ordered Si0.5Ge0.5 in I-4m2, at p = 2 GPa / r²SCAN / computed band gap 0.00 eV [measured: Si0.5Ge0.5 (alloy, amorphous): optical gap 1.45 eV (film, hydrogenated a-Si,Ge:H, about 50 at.% Ge, glow discharge, Tauc plot)]
HfZr2TiO8 in C222, +1.5% shear strain between [010] and [100] / GGA-PBEsol / computed band gap 2.99 eV
yttrium scandium tantalum oxide YScTa2O8 in P2 / HSE03 / computed band gap 5.51 eV
Mg5Zn2O7 in I4/mmm, -1.2% uniaxial strain along [001] / GGA-PBE / computed band gap 2.44 eV
ordered GaP0.25As0.75 in Fmm2 / GGA-PBEsol / computed band gap 0.76 eV [measured: GaP0.25As0.75 (alloy, F-43m): band gap 1.72 eV (film, photoluminescence)]
vanadium(IV) sulfide, nanosheet / GGA-PBEsol / computed band gap 0.00 eV
magnesium cadmium zinc oxide MgCd2ZnO4 in R3m / HSE06 / computed band gap 1.74 eV
scandium gallium aluminum nitride Sc3Ga2AlN6 in Cm, in the In3Ga2AlN6 lattice / LAK / computed band gap 3.41 eV
lanthanum lutetium oxide La5LuO9 in Cm / PBEsol0 / computed band gap 6.05 eV
Ag3Ga4 in I4/mmm / GGA-PBEsol / computed band gap 0.00 eV
ordered MoS0.5Se1.5 in P-3m1, P-3m1 chemical order, 20% hetero-pairs / LDA / computed band gap 0.45 eV
ordered Ga0.5Al0.5Sb in P-4m2 / PBE+D3(BJ) / computed band gap 0.49 eV
lanthanum scandium oxide in P3m1 / HSE06 (remark: doubtful: the step to a band edge, which was taken from another method's bands, may not hold here) / computed band gap 5.12 eV [measured: LaScO3 (Pnma): band gap 6.0 eV (onset of optical conductivity)]
C54 titanium disilicide, at p = 3 GPa / GGA-PBE / computed band gap 0.00 eV [measured: TiSi2 (Fddd) at ambient pressure: band gap 0 eV (a metal, no gap)]
PbZrO3 in Pnma, +2% uniaxial strain along [010] / GGA-PBEsol / computed band gap 2.68 eV
PtSbTe3 in R-3m / GGA-PBEsol / computed band gap 0.00 eV